orthorhombic Tl₂PdCl₃Br (Amm2) by DFT (PBEsol) -> enthalpy of formation -0.81 eV/atom
MgCu2Zn2O5 (R3m) by PBEsol+DMFT -> maximum dynamically screened moment of a d shell in the paramagnetic state 0.946 Bohr magnetons, maximum short-time (τ = 0) d-shell moment 0.977 Bohr magnetons
trigonal Pt₂CuAl₂ (P3m1), on the lattice of Ni2CuAl2 by r2SCAN meta-GGA -> electronic density of states near the Fermi level (within about 0.2 eV) 0.378 states/eV per atom, direction-averaged ω_p 6.853 eV, basal-plane Drude plasma energy ħω_p 7.652 eV, intraband plasma frequency ω_p (E ∥ c) 4.878 eV, direction-averaged ρλ 9.126 10⁻¹⁶ Ω m², basal-plane ρλ 7.616 10⁻¹⁶ Ω m²
rhombohedral CdIn₂GeO₆ (R-3) by r2SCAN meta-GGA -> electron band mass 0.20 m0
NOClF4 (I4cm) by HSE06+D3 (remark: without LO-TO splitting) -> maximum zone-center phonon frequency (no LO-TO splitting) 2437 cm⁻¹
rhombohedral Sn₇Si (R3m) by DFT-LDA -> atomic volume 31.1 Å^3/atom
cubic Ti₃Sb by HSE06 hybrid DFT -> electronic density of states near the Fermi level (within about 0.4 eV) 1.159 states/eV per atom, highest zone-center phonon frequency of the computed cell 342.4 cm⁻¹
LaGa2Ge2 (I4/mmm) by HSE06 hybrid DFT -> enthalpy of formation -0.43 eV/atom
cubic CaAg₂La (Fm-3m) by DFT (PBEsol) -> atomic volume 25.3 Å^3/atom
trigonal Ti₂Zr₃WC₃ (P3m1) by DFT-LDA -> enthalpy of formation -0.50 eV/atom
monoclinic In₂GaAlAsSb₃ (Cm) by HSE06 hybrid DFT -> electron band mass 0.05 m0
rhombohedral CuCd₂Zn₃O₆ (R3) by PBEsol+SOC -> magnetic moment per atom 0.08 Bohr magnetons per atom
trigonal TiSiC₂ (P3m1), at 12 GPa by HSE06 hybrid DFT -> calculated direct band gap 1.643 eV
tetragonal AlRh₂NiC (P4/mmm) by vdW-DF-cx -> atomic volume 12.1 Å^3/atom
tetragonal O (P4₂/mnm), at 4.5 GPa by rVV10 (remark: without LO-TO splitting) -> maximum zone-center phonon frequency (no LO-TO splitting) 1544 cm⁻¹
Hf3TiP4 (P3m1) by r2SCAN meta-GGA -> minimum optical phonon frequency ω_min at the Γ point (imaginary modes negative) 87.57 cm⁻¹
zinc-blende MgSe (F-43m), +3% biaxial strain in the (001) plane, other dimensions held by DFT (PBEsol) -> minimum optical phonon frequency ω_min at the Γ point (imaginary modes negative) 243.1 cm⁻¹, average high-frequency dielectric constant 4.780, directionally averaged long-wavelength refractive index 2.186, extraordinary minus ordinary refractive index -0.005; vs experimental value: unstrained MgSe (phase not stated): refractive index = 2.42 (at 589 nm); unstrained MgSe (rock-salt, Fm-3m): electronic permittivity = 5.95
hexagonal LaSi₂ (P6/mmm) by AM05 (remark: doubtful: it includes the strain energy of another functional's geometry) -> enthalpy of formation -0.70 eV/atom; vs experimental value: LaSi2 (I41/amd): formation enthalpy = -183 kJ/mol (298 K)
Co5Al4Si (P4/mmm) by HSE06 hybrid DFT -> calculated E_gap 0.00 eV
La2FeAlO6 (I4/m) by HSE06 hybrid DFT (remark: not the ground state) -> maximum spin magnetic moment on a single atom 4.146 Bohr magnetons
CaHfO3 (Cmcm) by HSE06 hybrid DFT -> atomic volume 12.5 Å^3/atom
tetragonal HfTaAl₂ (P4/mmm) by DFT (PBEsol) (remark: without LO-TO splitting) -> maximum zone-center phonon frequency (no LO-TO splitting) 318 cm⁻¹
Sc3Zr (P4/mmm) by PET-OMAD-S (machine-learned potential) -> atomic volume 23.1 Å^3/atom
K4SeTe (R-3m) by DFT (PBEsol) -> stiffness matrix element C44 8.24 GPa, highest zone-center phonon frequency of the computed cell 125.7 cm⁻¹, Poisson's ratio ν_H in the Hill approximation 0.291, polycrystalline longitudinal elastic wave velocity v_l 3.220 km/s, transverse wave speed c_T in a polycrystalline solid 1.748 km/s, θ_D^el 169.2 K
delta-AuSn (P63/mmc), +1% uniaxial strain along [11-20] by HSE12s -> electronic density of states near the Fermi level (within about 0.2 eV) 0.308 states/eV per atom, mean Fermi velocity ⟨v_F⟩ 12.59 10⁵ m/s
monoclinic In₃Al₂Bi₂ (C2/m) by DFT-LDA -> electronic density of states near the Fermi level (within about 0.2 eV) 0.421 states/eV per atom
rhombohedral In₂Ga₃P₃Bi₂ (R3m) by DFT (PBEsol) -> atomic volume 26.5 Å^3/atom
hexagonal LuAuGe (P6₃mc), +1% uniaxial strain along [1-100] by N12 -> electronic density of states near the Fermi level (within about 0.2 eV) 0.182 states/eV per atom
tetragonal MgCdGe₂P₄ (I-4) by r2SCAN meta-GGA -> stiffness matrix element C13 58.53 GPa, stiffness matrix element C33 95.20 GPa, stiffness matrix element C44 51.48 GPa, Poisson's ratio ν_H in the Hill approximation 0.282, polycrystalline longitudinal elastic wave velocity v_l 5.705 km/s, transverse wave speed c_T in a polycrystalline solid 3.144 km/s
trigonal NaBiF₆ (P312) by HISS -> atomic volume 16.2 Å^3/atom; vs experimental value: NaBiF6 (R-3): volume = 16.36 Å³/atom (diffraction)
cubic Bi₂Pd (Fm-3m) by PET-OMAD-S (machine-learned potential) -> polycrystalline longitudinal elastic wave velocity v_l 3.013 km/s, transverse wave speed c_T in a polycrystalline solid 1.301 km/s, θ_D^el 148.0 K; vs experimental value: Bi2Pd (tetragonal beta phase, I4/mmm): Debye temperature = 138 K (single crystal, calorimetric, relaxation calorimetry)
CsCuI2 (P4/nmm) by r2SCAN+D4 -> minimum optical phonon frequency ω_min at the Γ point (imaginary modes negative) -47.06 cm⁻¹